Computed values

At the DFT-HSE06 level, CaLa2B10O19 (C2) shows a calculated E_g (direct) of 7.63 eV. Experiment gives it a band gap of 8.3 eV.

At the DFT-HSE06 level, Cl1 Lu1 O1 (R-3m) shows a calculated E_g (direct) of 6.30 eV.

According to DFT-r2SCAN, Rb2 Te3 (Pnma) has a calculated E_g (direct) of 1.04 eV.

At the DFT-HSE06 level, Ba1 K3 Sb1 Te1 (Pmmn) shows a calculated E_g (direct) of 1.22 eV.

At the DFT-HSE06 level, C3 Cs4 N6 O3 (Pm) shows a calculated E_g (direct) of 5.39 eV.

At the DFT-r2SCAN level, Ba2 Cl1 In1 O3 (P4/nmm) shows a calculated E_g (direct) of 3.19 eV.

At the DFT-HSE06 level, Au1 O1 Rb1 (I4/mmm) shows a calculated E_g (direct) of 2.80 eV.

At the DFT-HSE06 level, La1 S3 Y1 (Pnma) shows a calculated E_g (direct) of 3.43 eV. Measurements on La1 S3 Y1 (P21/m) find a band gap of 2.0 eV (at an unstated temperature).

At the DFT-HSE06 level, CaZnOS (P63mc) shows a calculated E_g (direct) of 4.04 eV. In experiments on CaZnOS (P63mc), the band gap is 3.7 eV (experimental value quoted from Sambrook et al. 2007).

At the r²SCAN+rVV10 level, Ta3O7F (Cmmm) shows a calculated E_g (direct) of 3.45 eV.

According to HSE06+D3, ordered W0.5Mo0.5S2 (P-6m2) has a calculated E_g (direct) of 2.08 eV, a calculated band gap including spin-orbit coupling of 1.19 eV, a D_calc of 6.76 g cm⁻³ and a ΔE vs. competing phases of 0 meV atom⁻¹. In the lab, W0.5Mo0.5S2 (alloy, P63/mmc) shows a smallest direct gap of 1.92 eV (80 K, reflectance) and a band gap of 1.4 eV (photoluminescence at ambient conditions).

According to DFT-r2SCAN, TlCl (Fm-3m) has a calculated E_g (direct) of 2.72 eV. Experimentally, TlCl (Pm-3m) has a smallest direct gap of 3.42 eV.

At the DFT-r2SCAN level, H6 Mn2 Y1 (F-43m) shows a calculated E_g (direct) of 1.59 eV.

At the r²SCAN+rVV10 level, Be2 Cl6 Mg1 (C2) shows a calculated E_g (direct) of 6.57 eV.

According to DFT-HSE06, F1 P1 Sr1 Zn1 (P4/nmm) has a calculated E_g (direct) of 1.71 eV.

According to DFT-HSE06, orthorhombic LaGaO3 has a calculated E_g (direct) of 5.51 eV. In experiments on it, the band gap is 4.4 eV.

According to DFT-HSE06, BaNdO(BO3) (P-62m) (remark: 4f levels left out) has a calculated E_g (direct) of 4.90 eV.

According to r²SCANh, Cs2K2Nb4S11 (C2) has a calculated E_g (direct) of 2.03 eV and a D_calc of 3.18 g cm⁻³.

At the DFT-r2SCAN level, Lu1 O12 P3 Sr3 (R3c) shows a calculated E_g (direct) of 5.51 eV.

According to DFT-HSE06, Cl4 Mn1 Rb2 (I4/mmm) has a calculated E_g (direct) of 5.59 eV.

At the DFT-r2SCAN level, Sr2ZnO3 (Cmc21) shows a calculated E_g (direct) of 2.59 eV.

At the DFT-HSE06 level, Tc5ZnGa3Si6 (P1) shows a calculated E_g (direct) of 0.84 eV.

According to DFT-HSE06, CuZnAs (F-43m) has a calculated E_g (direct) of 0.28 eV.

According to HSE06+D3, CdInCl3 (Pnma) has a calculated E_g (direct) of 3.58 eV, a D_calc of 3.91 g cm⁻³ and a ΔE vs. competing phases of -24 meV atom⁻¹.

According to DFT-HSE06, In3 P3 S4 Sn4 (P1) has a calculated E_g (direct) of 1.47 eV.

At the DFT-HSE06 level, Lu3 O6 Sb1 (R3) shows a calculated E_g (direct) of 3.91 eV.

According to DFT-HSE06, S7 Sc2 Sn3 (C2/m) has a calculated E_g (direct) of 1.94 eV.

At the DFT-HSE06 level, K2 Pd3 Te4 (Fddd) shows a calculated E_g (direct) of 1.01 eV.

According to DFT-HSE06, C1 Cl1 N1 (Pmmn) has a calculated E_g (direct) of 7.22 eV.

According to HSE06+D3, K2 O1 (P63/mmc) has a calculated E_g (direct) of 4.30 eV and a D_calc of 2.93 g cm⁻³. Experiment gives K2 O1 (cubic, Fm-3m) a density of 2.3 g/cm³.

According to DFT-HSE06, As1 Ba1 F1 Mn1 (P4/nmm) has a calculated E_g (direct) of 1.84 eV.

At the r²SCAN+rVV10 level, Ca1 Hg2 O2 (C2/m) shows a calculated E_g (direct) of 2.48 eV.